Mo2H in I41/amd, in the V2H lattice by SG4 → density of states within about 0.4 eV of the Fermi level 0.658 states/eV per atom
W5Ru in Cmmm by PET-OMat-S (machine-learned potential) → lowest optical phonon at the zone centre (negative if imaginary) 102.6 cm⁻¹
SrAgZn in Imm2 by PET-OMAD-S (machine-learned potential) → lowest optical phonon at the zone centre (negative if imaginary) 52.44 cm⁻¹
SrAuBi in Cmc21 by PET-MAD-S 1.6 (machine-learned potential) → volume 30.0 Å³ per atom [experiment: SrAuBi (P63/mmc): volume 28.80 Å³/atom (diffraction)]
TlInS2 in R3m by r²SCAN → hole mass (harmonic mean over directions) 0.346 m_e, shear modulus (Hill average) 24.49 GPa, Young's modulus (Hill average) 63.50 GPa, elastic constant C11 89.31 GPa, elastic constant C12 39.32 GPa
Al4P2AsSb in P-42m by LDA → mean electron effective mass 0.21 electron masses
Na2LiAsSe4 in I-4 by rMGGAC → mean electron effective mass 0.68 electron masses
Hg2CdZnO4 in I-42m by HSE06 → formation energy -0.68 eV per atom
Ba2STe in R-3m by HSE06 → lattice constant a 4.735 Å, lattice constant c 23.42 Å, density 4.758 g/cm³, mean distance to the nearest neighbour 3.311 Å, shortest distance from Ba to another atom 3.260 Å
Re3Si4 in I4/mmm by LDA → density of states within about 0.2 eV of the Fermi level 0.383 states/eV per atom
BaSr2Tl3S3Cl3 in Cm, +2% biaxial strain in the (001) plane by PBEsol → static dielectric constant 10.9
SrCuAl3 in Fmm2 by PET-MAD-S 1.6 (machine-learned potential) → volume 20.3 Å³ per atom
RbVBr3 in P63/mmc by r²SCAN (remark: not the ground state) → largest spin moment on one atom 2.696 μB [experiment: ordered moment 1.5 μB (hexagonal, for V, extrapolated to 0 K)]
zinc-blende SiGe in F-43m, external pressure of 3 GPa by PBEsol → volume 20.5 Å³ per atom
K3RbGe2As4 in Cm, uniaxially strained by -2% along [100] by PBEsol (remark: without LO-TO splitting) → highest zone-center phonon frequency 270 cm⁻¹
Mg3Cd4S5Se2 in R3m by r²SCAN → mean electron effective mass 0.21 electron masses